When YFe(BO3)2 (R32) (bands: r2scan) is calculated with r²SCAN, the frontier d-electron bandwidth W is 2.94 eV, the magnitude of the largest tight-binding hopping matrix element of the frontier d bands is 0.255 eV and the frontier d-level spread is 2.32 eV.
We ran r²SCAN on Eu2Ir9B6 (P6/mmm) and found that its B0 is 242 GPa.
We ran PBEsol, at 300 K with vibrations on cubic Pd4Sn7Bi (P-43m) and found that its V(300 K) from PBEsol including phonons is 23.06 Å³/atom.
We ran r²SCAN on rhombohedral SrCa2H4Te (R3m) and found that its heat of formation is -0.9 eV atom⁻¹.
Measurements on SrCuSF (P4/nmm) find a band gap of 3.1 eV. When tetragonal SrCuSF (P4/nmm) is calculated with HSE06, the calculated band gap is 2.8 eV.
When tetragonal potassium tin triiodide (P4/mbm) is calculated with r2SCAN+rVV10, the calculated band gap is 0.6 eV.
When B12Bi (R-3m) (no spin) is calculated with r2SCAN+rVV10, the volume per atom is 10 Å³/atom.
When trigonal PtSeS (P3m1) is calculated with HSE06, the calculated band gap is 0.6 eV.
When tetragonal Ag2BaGeS4 (I-42m) (temperature: 300, doping: 20) is calculated with r2SCAN's bands with HSE06's correction to the gap (with spin-orbit coupling), the calculated CBM − VBM energy difference with spin-orbit interaction (negative for overlap) is 1.64 eV.
We ran r2SCAN+rVV10 on orthorhombic FeTa4Te4 (Ibam) and found that its heat of formation is -0.4 eV atom⁻¹.
We ran HSE06 on monoclinic LuSiNS2 (P2_1) and found that its volume per atom is 18 Å³/atom.
When CsLiHg2S3 (Pmm2) is calculated with r2SCAN+rVV10, the D_calc is 5.88 g/cm^3, the decomposition energy (negative if stable) is 79 meV per atom and the crystal binding energy relative to isolated atoms is 2.63 eV atom⁻¹.